1. alpha-PbO2-type SnO2 in Pbcn: DFT (PBEsol) volume 12.0 Å³/atom; vs observed: SnO2 (P42/mnm): volume 11.97 Å³/atom (diffraction)
2. PbF4 in #139, P = 2 GPa: r2SCAN+D3(BJ) (remark: doubtful) hole mass (harmonic mean over directions) 3.390 m_e
3. ZrTi3Si2Ge2 in Pm, +1.6% biaxial strain in the (010) plane: MACE-MPA-0 (machine-learned potential) energy relative to the unstrained cell 6.680 meV/atom, mean in-plane stress, positive in tension 4.032 GPa
4. Ca6ZrO8 in #225: DFT (PBEsol) lattice constant a 9.502 Å, density 3.559 g/cm³, mean distance to the nearest neighbour 2.251 Å
5. 4H-Cu in #194: CHGNet 0.3.0 (machine-learned potential) volume 11.8 Å³/atom; vs observed: Cu (Fm-3m): volume 11.81 Å³/atom (diffraction)
6. NiSi in Pmmn: DFT (PBE) density of states at the Fermi level 0.271 states/eV per atom, mean Fermi velocity 5.913 10⁵ m/s
7. 2H-CuAlO2 in P63/mmc: DFT (PBEsol) density 5.124 g/cm³, mean distance to the nearest neighbour 1.869 Å, lattice constant a 2.851 Å, lattice constant c 11.29 Å, mean distance from the Al site to its 6 nearest neighbours 1.908 Å; vs observed: a = 2.863, c = 11.314 Å; CuAlO2 (delafossite, R-3m): density 5.06 g/cm³
8. FePtNi6 in #123, uniaxial [100] strain of +1%: DFT (PBEsol) density of states within about 0.2 eV of the Fermi level 1.256 states/eV per atom, spin polarisation near the Fermi level -62.40 %, largest spin moment on one atom 2.798 μB, energy relative to the unstrained cell 0.598 meV/atom, uniaxial stress, positive in tension 1.779 GPa
9. ordered GaP0.25As0.75 in #38, uniaxial [100] strain of +3.6%: DFT (PBE) longest distance from P to its first shell of neighbours 2.469 Å, mean transverse strain -0.774 %
10. TaWCrC in #164, uniaxial [0001] strain of -2.4%: DFT (PBEsol) calculated band gap 0.00 eV
11. ordered Sr0.5Ca0.5HfO3 in #123: PW91 mean electron mass 0.49 m_e
12. Ir2GaPb in #187: DFT (PBE) (remark: doubtful) density of states within about 0.2 eV of the Fermi level 0.439 states/eV per atom